First-principles data

When Sr24Hf5MoO36 (space group P-3) is calculated with r2SCAN0, the volume per atom is 15 A^3/atom.
When hR6-CaSi2 is calculated with r²SCAN, the volume per atom is 22 A^3/atom. When CaSi2 (P-3m1) is measured, the volume is 22.25 Å³/atom (diffraction).
When SrCdO2 (space group Pnma, no. 62) is calculated with r²SCAN, the r2SCAN high-frequency relative permittivity is 4.49.
When BiNbO4 (space group Pnna) is calculated with r2SCAN+rVV10, the volume per atom is 14 A^3/atom. Experimentally, it has a volume of 13.83 Å³/atom (diffraction).
When TiIn (space group P4/mmm, no. 123) is calculated with r²SCAN, the volume per atom is 19 A^3/atom.
We ran GGA-PBEsol on Sc2CuAl3 (space group R-3m, no. 166) and found that its net magnetic moment μ is 0.0 μB per atom.
When Na2TiTeO6 (space group R3, no. 146) is calculated with r²SCAN, the volume per atom is 12 A^3/atom.
When Pt7SnSb2 (space group I4/mmm, no. 139) is calculated with r²SCAN, the volume per atom is 18 A^3/atom.
When HfNi4Au (space group F-43m, no. 216) is calculated with r²SCAN, the shear modulus of elasticity is 98 GPa and the Young's modulus of elasticity is 255 GPa.
When Y4Mo4O11 (space group Pbam) is calculated with r²SCAN, the volume per atom is 13 A^3/atom. Measurements on it find a volume of 12.54 Å³/atom (293 K, diffraction).
When double perovskite Cs2LiLuCl6 is calculated with r²SCAN, the ΔH_f is -2.4 eV per atom.
We ran r²SCAN on ilmenite CdTiO3 (space group R-3, no. 148) and found that its electron effective mass is 2.34 mₑ.
We ran r2SCAN+rVV10 on the (101) face of Nb5GaSn2 (space group I4/mcm, no. 140) and found that its vacuum work function is 4.2 eV.
We ran r²SCAN on the (100) face of PrOS (space group Cmce, no. 64) (remark: may be polar) and found that its specific surface energy is 1.8 J m⁻².
When Al2AsP (space group P-4m2, no. 115) is calculated with r2SCANh, the volume per atom is 22 A^3/atom.
When BaSrPrNbO6 (space group P-1, no. 2) is calculated with HSEsol (remark: 4f levels left out), the calculated direct gap E_g^dir is 4.76 eV and the calculated electronic band gap E_g with SOC included is 4.64 eV.